First-principles data

Q: What does rev-vdW-DF2 give for neutral antisite Ge on the Te sublattice (Ge_Te) in Ge2STe (R3m, No. 160) (simulation box of 28 atoms)?
A: The mean outward displacement of first-shell atoms from the defect site is -0.248 angstrom and the maximum atomic displacement in the host lattice is 0.288 angstrom.

Task: estimate the PET-MAD-S 1.6 (machine-learned potential) result for La2Mg7Cd (C222, No. 21) (remark: doubtful: it relaxed to a cell whose proportions differ from the given one's by over 8%).
Answer: ω_max(Γ) of the simulation cell 320.5 cm-1 and LaCd4–LaMg4 mixing energy (I4/mmm endmembers as reference) -9.042 meV atom⁻¹

Task: estimate the PBE result for the (10-10) hcp hafnium surface (film thickness 16.6 Å).
Answer: γ_surf 1.87 J/m²

Task: estimate the PBEsol result for substitutional Bi on the Si site (Bi_Si) (next to 4 C) in GeSi2C2Sn (P3m1, No. 156) (site fraction 1/8).
Answer: electronic DOS in a window of about ±0.4 eV centered on the Fermi energy 0.143 states/eV per atom

Q: What does PBEsol give for a neutral Hf-on-Ti antisite (site 1 of 2) in HfWTi2O8 (Cmm2) (24-atom cell, from the pure elements) (remark: doubtful)?
A: The formation energy is -1.12 eV.

Task: estimate the r2SCAN+D3(BJ) result for a 2D form of In3Ga3S2Se4 (Cm, No. 8) (thickness of 2 layers).
Answer: mean nearest-neighbor separation 2.472 angstrom, thickness excluding van der Waals radii 13.73 angstrom and average interlayer spacing 8.261 angstrom

Task: estimate the LDA result for a (001)-oriented slab of NiCu6 (approximately 8 Å thick, {311} in cubic notation).
Answer: E_vac − EF 4.74 eV

Q: What does GW (G0W0@PBE) give for AlGaO3 (R3c, No. 161)?
A: The calculated Eg is 6.52 eV.
Experiment gives AlGaO3 (alloy, R-3c) a band gap of 6.45 eV (film, XPS energy-loss onset).

Task: estimate the PBE result for substitutional Ti on the Ta site (Ti_Ta) in M'-type yttrium tantalate (site fraction 1/4).
Answer: a-axis length 5.117 angstrom, cell parameter along the b axis 5.485 angstrom, lattice parameter c 5.356 angstrom, ⟨d⟩ from the doped site to its 6 NNs 2.052 angstrom and change in cell volume per atom -1.151 %

Task: estimate the PW91 result for C15 HfV2 (remark: doubtful).
Answer: electronic DOS in a window of about ±0.4 eV centered on the Fermi energy 1.913 states/eV per atom

Task: estimate the r2SCAN result for SrPb3S2Se2 (R-3m, No. 166).
Answer: calculated width of the largest electronic gap close to EF 1.102 eV and calculated E_LUMO − E_HOMO 1.102 eV

Task: estimate the PBEsol result for AlIn3As4 (P-43m, No. 215).
Answer: D_calc 5.205 g/cc, mean nearest-neighbor separation 2.537 angstrom, a-axis length 5.982 angstrom, mean nearest-neighbour (NN) distance of indium for a coordination number of 4 2.628 angstrom and mean nearest-neighbour (NN) distance of aluminum for a coordination number of 4 2.483 angstrom

Q: What does WC give for the (11-20) AlInN2 surface (R-3m, No. 166) (film thickness 9.2 Å) (remark: doubtful: it includes the strain energy of another functional's geometry)?
A: The γ_surf is 1.93 J/m².

Q: What does GLLB-SC give for the (100) titanium dioxide-II surface (film thickness 6.9 Å)?
A: The calculated Eg is 4.63 eV.
As measured, TiO2 (Pbcn) has a band gap of 3.18 eV (powder, nanostructure, valence-loss EELS and UV-VIS diffuse reflectance).

Task: estimate the PBE result for the (010) WMoGeSi3 surface (Amm2, No. 38) (film thickness 4.6 Å) (remark: doubtful).
Answer: electronic DOS in a window of about ±0.2 eV centered on the Fermi energy 0.716 states/eV per atom

Q: What does WC give for MgZn3S4 (P-43m, No. 215)?
A: The formation enthalpy is -0.97 eV atom⁻¹.

Task: estimate the r2SCAN+rVV10 result for L10 NiFe.
Answer: electronic DOS in a window of about ±0.4 eV centered on the Fermi energy 0.562 states/eV per atom, electron spin polarization in an energy window around EF -55.26 % and largest single-site spin moment (m_max) 2.900 μB
In the lab, NiFe (alloy, Fm-3m) shows an ordered moment of 2.6 μB (for Fe, neutron diffuse scattering).

Q: What does SCAN give for Hf2ZrTiN4 (P2/m, No. 10) (remark: doubtful: it includes the strain energy of another functional's geometry)?
A: The formation enthalpy is -1.96 eV atom⁻¹.

Q: What does vdW-DF2 give for Pt2Si (P-62m) (remark: doubtful: it includes the strain energy of another functional's geometry)?
A: The formation enthalpy is -0.28 eV atom⁻¹.
Measurements on Pt2Si (I4/mmm) find a formation enthalpy of -213 kJ/mol (298 K).

Task: estimate the WC result for neutral antisite P on the Al sublattice (P_Al) (next to 1 As and 3 Sb) in Al4P2AsSb (R3m, No. 160) (32-atom cell, μi = μi(pure element)) (remark: doubtful: it includes the strain energy of another functional's geometry).
Answer: formation energy 1.54 eV

Q: What does PBEsol give for the (11-20) Ga5PAs4 surface (R3m, No. 160) (film thickness 6.0 Å)?
A: The conduction band minimum below the vacuum level is 4.90 eV.

Task: estimate the vdW-DF result for PtMo3Te8 (Pmm2).
Answer: electronic DOS in a window of about ±0.4 eV centered on the Fermi energy 0.394 states/eV per atom

Task: estimate the HSEsol result for the (10-10) surface of wurtzite InN (P63mc) (12.3 Å film).
Answer: calculated lowest direct band-gap energy E_dir 0.884 eV
Experimentally, bulk InN (P63mc) has a band gap of 0.69 eV.

Task: estimate the LDA result for Co2Sb (P4/nmm, No. 129) (remark: doubtful: it includes the strain energy of another functional's geometry).
Answer: formation enthalpy 0.09 eV atom⁻¹